Calculated properties

Formula  Space group  System  Method  Remark  Cell volume per atom [Å^3/atom]  expt.
CaZnOSe  P63mc  -  DFT-PBEsol  -  18  -
Hf2MoCu  Fm-3m  -  PET-OMAD-S (machine-learned potential)  -  17  -
Cd2Hg3Te5  R3m  -  Stillinger-Weber (force field)  -  34  -
CaFe2O4-type SrIn2O4  -  uniaxial [001] strain of +1.2%  DFT-r2SCAN  -  13  unstrained SrIn2O4 (Pnma): volume = 13.10 Å³/atom (diffraction)
NaHf2N3  P-3m1  -  PET-OMAD-S (machine-learned potential)  -  12  -
Rh5Sb3  Cmmm  -  DFT-PBEsol  -  16  -
Cu2NbAs2  P-3m1  -  DFT-PBEsol  -  16  -
Ba6SrCa2Zn3  Cmm2  -  PET-MAD-S 1.6 (machine-learned potential)  -  43  -
NbCoGa2  P4/mmm  uniaxial [100] strain of -3%  DFT-HSE06  -  14  -
MnFeO2  P4/mmm  -  rVV10  -  12  -
monoclinic HfO2  P21/c  -  PET-OMAD-S+D3(BJ) (machine-learned potential)  -  11  volume = 11.53 Å³/atom (diffraction)
GeTe2  I4/mcm  -  rMS-RPBEl  -  27  -
Si2CGe  P63mc  -  DFT (LDA)  -  15  -
Li2CdSnTeSe3  Cm  -  MACE-MPA-0 (machine-learned potential)  -  29  -
Hf2Ti2N3  Imm2  -  DFT-r2SCAN  -  12  -
Hf3MoSi2  Cmmm  -  DFT-PBEsol  -  17  -
Ca2ZnGa3Al4  P-4m2  -  DFT-PBEsol  -  19  -
AsTe2  P-3m1  -  DFT (LDA)  -  27  -
full-Heusler VRu2Si  -  under 2.5 GPa  r2SCAN-L  not the ground state  13  -
ZnTiF6  C2/m  -  mBEEF  -  14  -
Cs2RuClBr5  I4mm  -  PET-OMat-S (machine-learned potential)  -  36  -
Nb2VBi  P4/mmm  -  DFT-PBEsol  -  18  -
ReMoB2  Amm2  -  SOGGA11  -  10  -
CdHgO2  R-3m  -  WC  -  16  CdHgO2 (C2/m): volume = 15.04 Å³/atom (diffraction)